At the r2SCAN+rVV10 level, CsNdS2 (P63/mmc) (remark: 4f moments left out) shows a magnetization M of 0.00 μB per atom.
According to r²SCAN, monoclinic Sr3Mg4Zn2N6 (C2/m, No. 12) has a bulk elastic modulus of 108 GPa.
At the derived from Boltzmann transport at a constant relaxation time (r2SCAN's bands fitted to HSE06's, with spin-orbit coupling), and from Boltzmann transport with scattering in proportion to the density of states (r2SCAN's bands fitted to HSE06's, with spin-orbit coupling) level, trigonal Ni3Hf7S14 (P-3, No. 147) (temperature: 300, bands: hse06) shows an undoped Seebeck coefficient at 300 K on which both scattering models agree of -334 μV/K.
According to r2SCAN+rVV10, monoclinic CuCrS2 (P2_1/m, No. 11) has a largest site-resolved magnetic moment of 2.65 μ_B, a magnetization of 0.00 T and a ferromagnetic stabilization energy relative to the lowest competing magnetic order of -28 meV per magnetic atom. Experimentally, CuCrS2 (R3m) has an ordered moment of 2.37 μB (for Cr, by neutron diffraction).
According to GGA-PBEsol, rhombohedral B2AsP (R3m, No. 160) (carriers: holes, per-atom: 0.1) has a superconducting transition temperature at a doping of 0.1 holes per atom of 1.4 K, a superconducting critical temperature Tc at a hole doping of 0.1 per atom (anisotropic theory) of 1.3 K, a λep (hole-doped, 0.1 h⁺/atom) of 0.38 and a logarithmically averaged phonon frequency ωln for hole doping of 0.1 per atom of 47.9 meV.
At the r²SCAN level, a (2 0 1)-oriented orthorhombic Sc3O4 surface (Cmmm, No. 65) shows a specific surface energy of 0.99 J/m².
According to r²SCAN, triclinic Cs5TlSc2(BO3)4 (P1, No. 1) has a volumetric mass density of 4.26 g cm⁻³, an E_hull (compound itself excluded from the hull) of 10 meV/atom and a cohesive energy Ec of 5.58 eV per atom.
At the r²SCAN level, a (1 5 0)-oriented monoclinic Li5AgIn4Al2Te12 surface (C2, No. 5) shows a specific surface energy of 0.37 J/m².
According to HSE, LaSc3Te6 (C2/m) has a theoretical Eg (direct) of 1.90 eV, a volumetric mass density of 5.13 g cm⁻³ and an E_hull (compound itself excluded from the hull) of 3 meV/atom.
At the r2SCAN+rVV10 with independent particles and HSE06's gap, at long wavelengths level, orthorhombic K2NiTe2 (Immm, No. 71) shows a long-wavelength birefringence in the independent-particle approximation of 0.740 and a long-wavelength refractive index (IPA) of 2.42.
According to r²SCAN, triclinic MgZr4N6 (P-1, No. 2) has a bulk elastic modulus of 188 GPa.
According to r²SCAN, cubic MgSc7S8 (Fm-3m, No. 225) has a bulk elastic modulus of 103 GPa.
At the HSE level, tetragonal AgBe2InTe4 (I-42m, No. 121) shows a formation energy of -0.40 eV per atom.
According to HSE, h-MgO has a formation energy of -2.75 eV per atom. In the lab, MgO (Fm-3m) shows a formation enthalpy of -601.6 kJ/mol (298 K, microcrystal).
According to HSE06, without spin-orbit coupling, 4H-AlN has a theoretical photodiode band gap of 5.31 eV.
According to r²SCAN, monoclinic Ga4OSe4 (P2/m, No. 10) has a volume of 25.2 Å3/atom.
According to HSE, TlNbO2F2 (Pc) has a theoretical VBM–CBM gap of 4.16 eV.
At the r²SCAN level, hexagonal ScWC2 (P6_3/mmc, No. 194) (wavelength: 633, thickness: 10) shows a b* (yellowness/blueness) of -11, a CIELAB chroma of 15, a total solar absorptance of a smooth, flat surface of 55 %, a light transmittance τv of a layer of thickness 10 nm under daylight illumination of 41 %, a spectral bandwidth of optical hyperbolicity of 0.00 eV and an absolute reflectance anisotropy between polarizations at 633 nm of 3 points.
At the r²SCAN level, orthorhombic Y2GaAl5 (Amm2, No. 38) shows a theoretical VBM–CBM gap of 0.00 eV.
According to r²SCAN, hexagonal ScTi2B4C (P6_3/mmc, No. 194) has a formation energy of -1.00 eV per atom.
According to r²SCAN, hexagonal NdRhSe (P6_3/mmc, No. 194) has a bulk elastic modulus of 113 GPa.
At the r²SCAN level, rhombohedral Mg2MnIrO6 (R3, No. 146) shows a largest site-resolved magnetic moment of 2.68 μ_B, a magnetization of 0.23 T, an absolute DOS spin polarization at EF of 100 % and a ferromagnetic stabilization energy relative to the lowest competing magnetic order of -39 meV per magnetic atom.
According to r²SCAN, monoclinic V3W6Mo2 (C2/m, No. 12) has a modulus of elasticity in shear of 120 GPa and a Young's modulus of 314 GPa.
At the r2SCAN, static, by perturbation theory level, BePO2N (Cc) shows a maximum static SHG coefficient for parallel polarizations of 1.19 pm/V and a powder-averaged static SHG coefficient of 0.71 pm/V.
According to HSE, Cd5Zn19O24 (Pmm2) has a volume of 12.7 Å3/atom.
At the r²SCAN level, tetragonal ScHS (P4_2mc, No. 105) shows a magnetization M of 0.00 μB per atom.
According to r2SCAN+U, orthorhombic Na2NiO2 (Immm, No. 71) has a volume of 12.2 Å3/atom. Measurements on Na2NiO2 (Cmc21) find a volume of 11.84 Å³/atom (diffraction).
At the r²SCAN level, cubic In2UN4 (Fd-3m, No. 227) shows a volumetric mass density of 8.61 g cm⁻³, an E_hull (compound itself excluded from the hull) of 466 meV/atom and a cohesive energy Ec of 4.46 eV per atom.
According to r2SCAN+rVV10, triclinic Ca4Al2Ge2O10(O2) (P1, No. 1) has a volumetric mass density of 4.24 g cm⁻³, an E_hull (compound itself excluded from the hull) of 117 meV/atom and a cohesive energy Ec of 5.66 eV per atom.
According to HSE, tetragonal LiAlGe2P4 (I-4, No. 82) has a theoretical VBM–CBM gap of 2.01 eV.
At the r²SCAN level, a (20-23)-oriented hexagonal SiC surface (P6_3/mmc, No. 194) shows a specific surface energy of 2.37 J/m². Measurements on SiC (hexagonal, P63mc) find a mean surface energy of 3 J/m².
At the r²SCAN level, monoclinic LiLa2VO6 (P2_1/c, No. 14) shows a bulk elastic modulus of 109 GPa.